Simulation summary

When NiPtSb4 in No. 10 is calculated with r2SCAN, the volume is 22.5 Å³/atom.

We ran PBEsol on chromium monocarbide in No. 63 and found that its volume is 7.9 Å³/atom.

When Ag3Au3Hf4Pd2 in No. 107 is calculated with PBEsol, the volume is 17.5 Å³/atom.

We ran r2SCAN+rVV10 on F6MgMn2 in No. 148 and found that its volume is 14.3 Å³/atom.

We ran PBEsol on AgMo4Nb2Ti in No. 12 and found that its volume is 16.0 Å³/atom.

When Ti3S4Te2 in C2/m is calculated with rVV10, the volume is 23.6 Å³/atom.

When Ba2Ga2Pd in No. 12 is calculated with PBEsol, the volume is 28.2 Å³/atom.

We ran PBEsol on Co2HfZn2Zr in No. 6 and found that its volume is 14.7 Å³/atom.

We ran r2SCAN on BiGa2Mg5 in No. 139 and found that its volume is 21.4 Å³/atom.

We ran PBEsol on Al7Ti3 in No. 12 and found that its volume is 15.5 Å³/atom.

We ran r2SCAN on Cl2PSbSr4 in No. 10 and found that its volume is 32.6 Å³/atom.

When ordered AlP0.4Sb0.6 in No. 44 is calculated with PBEsol, the volume is 25.4 Å³/atom.

We ran HSEsol on Al2As2Ga2PSb in No. 6 and found that its volume is 23.1 Å³/atom.

We ran r2SCAN on Se5Sn6 in No. 12 and found that its volume is 27.5 Å³/atom.

When AgAuZr4 in No. 123 is calculated with PET-OMAD-S (machine-learned potential), the volume is 20.5 Å³/atom.

When InPt3 in No. 139 is calculated with r2SCAN+SOC, the volume is 16.3 Å³/atom. When InPt3 (Pm-3m) is measured, the volume is 15.86 Å³/atom (diffraction).

We ran PBEsol on Ag8Ga2Sb in No. 12 and found that its volume is 17.2 Å³/atom.

We ran PET-OMat-S (machine-learned potential) on CuGe4 in No. 152 and found that its volume is 18.5 Å³/atom.

When ordered Cs1.5Na1.5As in No. 166 is calculated with PBEsol, the volume is 39.1 Å³/atom.

When CNaNpO5 in No. 31 is calculated with r2SCAN, the volume is 14.2 Å³/atom. When it is measured, the volume is 14.16 Å³/atom (diffraction).

When Au2Ge4Y3 in No. 12 is calculated with PET-MAD-S 1.6 (machine-learned potential), the volume is 21.3 Å³/atom.

We ran SevenNet-0 (machine-learned potential) on AgInSn3 in No. 12 and found that its volume is 27.2 Å³/atom.

When Al3InP2Sb2 in No. 156 is calculated with r2SCAN, the volume is 26.1 Å³/atom.

We ran r2SCAN+D3(BJ) on Mo4S8Se2Ti in No. 8 and found that its volume is 18.5 Å³/atom.

When BaPPt2 in No. 70 is calculated with PET-MAD-S 1.6 (machine-learned potential), the volume is 26.3 Å³/atom.

When CaCuBi in P4/nmm is calculated with PBEsol, the volume is 23.6 Å³/atom.

When BaCu2P4 in Fddd is calculated with PBEsol, the volume is 18.2 Å³/atom.

We ran PET-OMat-S (machine-learned potential) on In3Ni5 in No. 65 and found that its volume is 14.3 Å³/atom.

We ran r2SCAN on ordered AlAs0.8Sb0.2 in No. 44 and found that its volume is 24.1 Å³/atom.

When AtNZr in No. 59 is calculated with HSE06+D3, the volume is 25.5 Å³/atom.

We ran r2SCAN on RbAlSbH in R3m and found that its volume is 27.6 Å³/atom.

We ran PBEsol on theta-aluminum(III) oxide in No. 12 and found that its volume is 9.4 Å³/atom. As measured, it has a volume of 9.37 Å³/atom (diffraction).